Within DFT (r2SCAN), the (2-1-11) Ba3N21Ti14 surface in P3 is found to have a surface energy per unit area of 1.2 J/m^2.

N2O3 (dinitrogen trioxide) in P2_12_12_1 was studied in HSE06+D3, where its cell volume per atom equals 15 Å³ per atom. In experiments on it, the volume is 14.18 Å³/atom (diffraction).

the (111) Ir2La2O surface in Fd-3m was studied in DFT (r2SCAN), where its surface energy per unit area equals 1.2 J/m^2.

Within r2SCANh, Ag15GeN32P15Zn in I-4 is found to have a density ρ of 6.30 g/cm3 and a signed distance to the hull of all other phases (positive above) of 123 meV atom⁻¹.